First-principles data

[an optimally tuned hybrid (PBE-based, with a spin-orbit correction)] cubic double perovskite BiYBa₂O₆: computed Eg^dir − Eg (optimally tuned hybrid) = 0.00 eV
[G₀W₀@r²SCAN (with r²SCAN's spin-orbit coupling added)] Li2MgSnS4 (space group Pmn21): computed minimum direct band gap (G0W0+SOC) = 4.31 eV, computed difference between the direct and fundamental band gaps (G0W0+SOC) = 0.00 eV
[r2SCAN] Ho8NiCu8Pb7 (space group Cm), no spin: average volume per atom = 21.4 Å³ per atom
[r2SCAN] SnGeO₄ (space group Cmmm, no. 65): computed electronic band gap = 1.77 eV
[vdW-DF-cx] pilsenite (Bi₄Te₃): net magnetization = 0.00 μB/atom
[r2SCAN] barium lanthanum oxide (Ba₃La₄O₉) (space group Cc, no. 9): net magnetization = 0.00 μB/atom
[r2SCAN] gadolinium nickel antimonide (GdNiSb₂) (space group P4/nmm, no. 129): maximum on-site magnetic moment = 7.10 μB, Js = 0.00 T, magnitude of the spin polarisation of the Fermi-level density of states = 0.00 %, energy of the lowest non-ferromagnetic order relative to the ferromagnetic state = -10 meV per magnetic atom
[r²SCAN+rVV10] strontium molybdenum oxide (Sr₃MoO₆) (space group R3̄, no. 148): splitting between the lowest and next conduction bands at the conduction band minimum = 0.20 eV, closest approach in energy of the top valence band to the next lower band around the VBM = 0.00 eV, smallest principal effective mass of holes = 5.24 mₑ, hole effective mass in the heaviest direction = 7.01 mₑ, energy separation between the VBM and the opposite-spin valence band edge = 0.00 eV, separation ΔE between the top valence band and the next lower band at the hole band edge = 0.08 eV
[r2SCAN] Hf-Ni-Al compound Hf₂NiAl₃ (space group P6₃/mmc, no. 194), (112̄2) surface plane: workfunction = 4.08 eV
[r²SCAN+rVV10] C₆H₇NBrCl (space group Pca2₁, no. 29): net magnetization = 0.00 μB/atom
[HSE06] α-WSnO₄: heat of formation = -1.83 eV per atom [lab value: WSnO4 (phase not stated): formation enthalpy = -1163 kJ/mol (298 K)]
[r2SCAN] Fe-Pd compound Fe₃Pd₈ (space group C2/m, no. 12): net magnetization = 1.11 μB/atom
[r2SCAN] ErNbN2 (space group Pnma): average volume per atom = 12.3 Å³ per atom
[HSE06] MnTe₈S₇O₃₂ (space group P1, no. 1): computed electronic band gap = 2.03 eV
[r²SCAN+rVV10] Cd2P2Se6 (space group C2/m): net magnetization = 0.00 μB/atom
[PBEsol] sodium platinum boride (NaPt₃B) (space group P6/mmm, no. 191), (101̄2) surface plane: workfunction = 4.44 eV
[the RPA on formation and cohesion (on r²SCAN's orbitals)] epsilon-Ti2N (space group P42/mnm) (remark: from hcp Ti): ACFDT-RPA formation energy = -1.31 eV per atom [lab value: formation enthalpy = -397.4 kJ/mol, or -1.373 eV/atom (handbook value quoted as experimental)]
[HSE06] Zn2Sn2As3P (space group C2): computed smallest valence-to-conduction band separation at the same k-point = 0.98 eV, computed band gap including spin-orbit coupling = 0.89 eV
[PBEsol] CaBa₄LiSi₈B₄O₂₈ (space group Fmm2, no. 42): K0 = 76 GPa
[HSE06] Ag₃NSeO₃ (space group R3c, no. 161): HSE06 Fermi surface complexity factor for electrons = 1, HSE06 electron effective mass along the lightest direction = 0.44 mₑ, me* (HSE06, heaviest direction) = 0.51 mₑ, assured Fermi surface complexity factor for electrons from HSE06 = 1, assured electron density-of-states effective mass (HSE06) = 0.45 mₑ, minimum vertical separation between the two lowest conduction bands near the CBM (HSE06, up to 5 eV) = 3.01 eV
[r2SCAN] Ti-V-Mo compound Ti₃VMo (space group C2/m, no. 12), (001) surface plane: workfunction = 3.41 eV
[r2SCAN] Sc-Zr compound ScZr₃ (space group P6₃/mmc, no. 194): average volume per atom = 23.6 Å³ per atom
[r2SCAN] VS₄I (space group C2/c, no. 15): Wulff area ratio A_{hkl}/A_total for the dominant form = 55 %
[r²SCAN+rVV10] tin telluride (Sn₅Te₇) (space group C2/m, no. 12), (101) surface plane: workfunction = 5.01 eV